Simulation summary

crystal & space group & system & theory & remark & result & experiment \\
\hline
Bi2SF4 & R3m & - & HSE06 with spin-orbit coupling & - & HSE06 single-axis weight of the spin polarisation at the bottom of the conduction band 50 %; CBM spin splitting (HSE06) 6 meV; HSE06+SOC band gap 2.59 eV; fraction of the valence-band-edge spin texture along a single axis (HSE06) 50 %; HSE06 spin-splitting energy ΔE at the VBM 23 meV; VBM k-linear spin-splitting strength (HSE06+SOC) 0.17 eV Å & - \\
RuLuSi3 & Cmmm & - & r2SCAN meta-GGA & - & ΔH_f -0.57 eV atom⁻¹ & - \\
CdLu2S4 thiospinel & - & - & r2SCAN+rVV10 with independent particles and HSE06's gap, where absorption reaches 1 per μm & 0.32 eV above the gap & photon energy at which the absorption coefficient reaches 1 μm⁻¹ 2.44 eV & - \\
Sc2NaO3 & P-3m1 & - & r2SCAN meta-GGA & - & modulus of elasticity in shear 87 GPa; Young's modulus E 213 GPa & - \\
ScZr4B4C3 & P-3m1 & - & r2SCAN meta-GGA & - & density 5.79 g/cm^3; energy above the convex hull of competing phases 78 meV/atom; cohesive energy E_c 7.12 eV atom⁻¹; DOS(E_F) 0.14 per eV per atom & - \\
CuAgB2Se4 & I-4 & temperature: 900, bands: hse06, carriers: holes, doping: 19 & AMSET without the carriers' screening of phonons (r2SCAN's bands fitted to HSE06's, with spin-orbit coupling) & - & AMSET-calculated hole mobility μ_h at 900 K 12 cm²/Vs; hole drift mobility along the second-best axis at T = 900 K from AMSET 14 cm²/Vs; polar optical phonon (POP) fraction of intrinsic hole scattering at 900 K 91 %; polar optical phonon scattering rate of holes in the pure crystal at 900 K 119.8 per ps; AMSET-calculated mobility at 900 K for a hole concentration of 10¹⁹ cm⁻³ 10 cm²/Vs; AMSET electrical conductivity at 900 K for a hole concentration of 10¹⁹ cm⁻³ 16 S/cm & - \\
InFeLi2O4 & I-4m2 & - & HSE06 hybrid DFT & - & birefringence Δn (λ = 193 nm, HSE06 bands) 0.760; refractive index n at 193 nm from the HSE06 band structure 1.75 & - \\
ThTeS & R3m & - & r2SCAN with the gap of HSE06, with independent particles & - & largest principal refractive index in the long-wavelength limit 2.89; effective single-oscillator energy 4.7 eV & - \\
GaSClO4 & C2/c & temperature: 300 & Boltzmann equation in PET-OMat, on a structure that the potential relaxed and DFT didn't & - & average κ_L at 300 K (MLIP, BTE) 1.70 W/m·K; lattice thermal conductivity along the most conductive direction at 300 K from the Boltzmann transport equation with a machine-learned potential 2.17 W/m·K; κ_L along the lowest-κ direction at 300 K (MLIP, BTE) 1.26 W/m·K; ratio of κ_L along the most conductive direction to that along the least conductive at 300 K (Boltzmann transport, ML interatomic potential) 1.72; directionally averaged lattice thermal conductivity κ_L of the isotopically pure crystal at 300 K from the phonon BTE with an ML potential 1.71 W/m·K; mean ratio of phonon linewidth to phonon frequency at 300 K from the Boltzmann equation with MLIP force constants 5.53 % & - \\
SrRh2Si2 & I4/mmm & - & Meep, on r2SCAN & - & extinction ratio of the wire grid at 365 nm 25.1 dB; wire-grid transmittance T at λ = 365 nm 65 % & - \\
Sc2O3 & P-3m1 & - & r2SCAN meta-GGA & - & density 4.17 g/cm^3; energy above the convex hull of competing phases 127 meV/atom; cohesive energy E_c 7.05 eV atom⁻¹ & Sc2O3 (Ia-3): cohesive energy = 7.07 eV per atom (heats of formation); Sc2O3 (cubic, Ia-3): density = 3.85 g/cm³ \\
NbBiO4 & Pnna & - & r2SCANh & without LO-TO splitting & ω_max(Γ) 902 cm-1 & highest zone-centre phonon = 894 cm⁻¹ (powder, Raman scattering at room temperature) \\
OsRuRe8 & C2 & - & r2SCAN meta-GGA & - & density 20.39 g/cm^3; energy above the convex hull of competing phases -3 meV/atom; cohesive energy E_c 7.53 eV atom⁻¹; DOS(E_F) 0.62 per eV per atom & - \\
Ti2BiAgO6 & R3 & - & HSE06 hybrid DFT & - & calculated bandgap 3.65 eV & - \\
PtHfGe & Pnma & - & r2SCAN meta-GGA & - & calculated bandgap 0.00 eV & - \\
FeTlAlH6 & C2/m & (130) surface, no spin & r2SCAN+rVV10 & may be polar & E_surf 0.26 J/m2 & - \\
CaPb4Se5 & I4/m & - & r2SCAN+rVV10 & - & density 7.38 g/cm^3; energy above the convex hull of competing phases 9 meV/atom; cohesive energy E_c 3.81 eV atom⁻¹ & - \\
ordered Ba0.25Sr0.75MnO3 & P-3m1 & - & HSE06, on the structure from r2SCAN+U, of the electrons alone, at long wavelengths & - & birefringence δ 0.286; refractive index 2.314 & - \\
TaCrO4 & P2/m & - & r2SCAN+U & - & largest atomic magnetic moment 2.47 μB; μ_0M 0.00 T; E(lowest non-FM order) − E(FM) -2 meV per magnetic atom & - \\
LaAsSe & Pnma & temperature: 600, bands: hse06, carriers: electrons, doping: 19 & r2SCAN's bands fitted to HSE06's (with spin-orbit coupling) & - & bandgap of the input band structure (HSE06 with SOC) 0.91 eV & - \\
Ac3Sb2S2 & I213 & - & r2SCAN meta-GGA & - & ΔH_f -1.81 eV atom⁻¹ & - \\
NbCsTe2 & P63/mmc & - & r2SCAN+rVV10 & - & incompressibility 47 GPa & - \\
TiFeBiSrO6(01-12) surface & R3 & - & r2SCAN+U & - & E_surf 0.92 J/m2 & - \\
ordered W0.5Mo0.5S2 & P-6m2 & - & r2SCAN+rVV10 & without LO-TO splitting & ω_max(Γ) 472 cm-1 & - \\